Calculated properties

crystal  space group  case  method  calculated largest energy gap near the Fermi level [eV]  calculated energy separation between the highest filled and lowest empty states [eV]  experimental value
Ag₅PS₄Cl₂  Amm2, orthorhombic  -  DFT (PBE)  1.668  1.668  optical gap = 2.71 eV (at room temperature, by diffuse reflectance)
cubic BaCl2  Fm-3m  Y substituting for Ba, 1 in 8  DFT (r2SCAN)  5.373  0.000  -